C4H4O4Br2 (C2/c): calculated and measured properties

Volume
- lab: 13.24 Å³/atom (298 K, diffraction)
- calculated, r2SCAN+rVV10: 12.1 Å³/atom
- calculated, r2SCAN+D4: 12.41 Å³/atom